{"formula": "tetragonal F6LiPdTl2", "sg": "I4/mmm", "xc": "HSE06", "computed least direct gap [eV]": 2.19}
{"formula": "monoclinic Cs3GaSe3", "sg": "C2/m", "xc": "r²SCAN+rVV10", "computed least direct gap [eV]": 2.62}
{"formula": "monoclinic Cl4TlU", "sg": "C2/c", "xc": "r²SCAN+U", "computed least direct gap [eV]": 0.33, "computed band gap with spin-orbit coupling [eV]": 0.45}
{"formula": "trigonal Br6Cl2Fe2Ni", "sg": "P-3", "xc": "HSE06", "computed least direct gap [eV]": 2.90}
{"formula": "monoclinic germanium dioxide", "sg": "C2/m", "xc": "HSE06", "computed least direct gap [eV]": 4.37, "computed band gap with spin-orbit coupling [eV]": 4.28, "measured": "GeO2 (rutile, P42/mnm): band gap = 4.6 eV (single crystal, spectroscopic ellipsometry), band gap = 4.68 eV (10 K, optical absorption)"}
{"formula": "monoclinic C6H12N2O4", "sg": "P21", "xc": "HSE06", "computed least direct gap [eV]": 6.21, "computed band gap with spin-orbit coupling [eV]": 6.21}
{"formula": "orthorhombic lead sulfide", "sg": "Cmcm", "xc": "GW (G0W0 from r²SCAN)", "computed least direct gap [eV]": 1.83, "quasiparticle weight at valence top": 0.77, "quasiparticle weight at conduction bottom": 0.80, "computed band gap with spin-orbit coupling [eV]": 1.41, "computed least direct gap with spin-orbit coupling [eV]": 1.41, "measured": "PbS (phase not stated): band gap = 0.41 eV (direct, bulk); PbS (rocksalt, Fm-3m): smallest direct gap = 0.41 eV (300 K, direct)"}
{"formula": "monoclinic InORb", "sg": "C2/m", "xc": "r²SCAN+rVV10", "computed least direct gap [eV]": 1.47}